Computed values

Formula  Symmetry  System  Method  Remark  Calculated bandgap [eV]  experiment
TlPbI3  Cmcm  -  r²SCAN0  -  3.70  band gap = 2.3 eV
orthorhombic CsTbCdSe3  Cmcm, #63  -  HSE06+D3  4f levels left out  3.02  band gap = 2.6 eV (single crystal, (001) face)
tetragonal Tl6SI4  P4/mnc, #128  r2SCAN+rVV10 optimized structure  DD-RSH-CAM with spin-orbit coupling  -  2.01  band gap = 2.04 eV
tetragonal copper zinc tin selenide (Cu2ZnSnSe4)  I-42m, #121  -  optB86b-vdW  -  0.00  Cu2ZnSnSe4 (I-4): band gap = 1.0 eV (direct)
NaInTe2  I4/mcm  on the r2SCAN+rVV10 structure  DD-RSH-CAM with spin-orbit coupling  -  1.49  -
skutterudite cobalt triphosphide  -  -  HSE06+D3  -  0.00  optical gap = 0.45 eV (at an unstated temperature)
triclinic Tl4Nb2S11  P-1, #2  -  r²SCANh  -  1.98  -
orthorhombic Sr2(VO)3(SeO3)5  Pnma, #62  structure from r2SCAN with a Hubbard U correction  HSE06  -  4.02  -
alpha-iron tetraphosphide  -  single point on the r2SCAN geometry  r²SCANh  -  1.98  band gap = 0.32 eV (monoclinic, 300 K, thermal gap, twice the resistivity activation energy, resistivity vs temperature)
scheelite-type barium molybdate(VI)  I4_1/a, #88  -  rVV10  -  3.87  band gap = 4.43 eV (Urbach fit of absorption edge)
CuMnO2  C2/m  -  PBE0  -  2.89  -
orthorhombic SrMgSnSe4  Fdd2, #43  r2SCAN+rVV10 optimized structure  HSE06  -  2.85  SrMgSnSe4 (orthorhombic): band gap = 1.8 eV
monoclinic Pb2NbO2(SeO3)2Cl  P2_1, #4  -  PBE0  -  4.37  Pb2NbO2(SeO3)2Cl (monoclinic): band gap = 3.67 eV
rock-salt KBr  Fm-3m  on the r2SCAN+rVV10 structure  QSGW with the vertex  -  7.66  band gap = 7.4 eV
orthorhombic Ba2YGaTe5  Cmc2_1, #36  r2SCAN+rVV10 optimized structure  DD-r²SCANH  without spin–orbit coupling, which may invert its bands  1.32  band gap = 1.08 eV (powder, diffuse reflectance)
cubic cadmium thioindate (CdIn2S4)  Fd-3m, #227  -  HSEsol  -  2.29  band gap = 2.3 eV (spinel)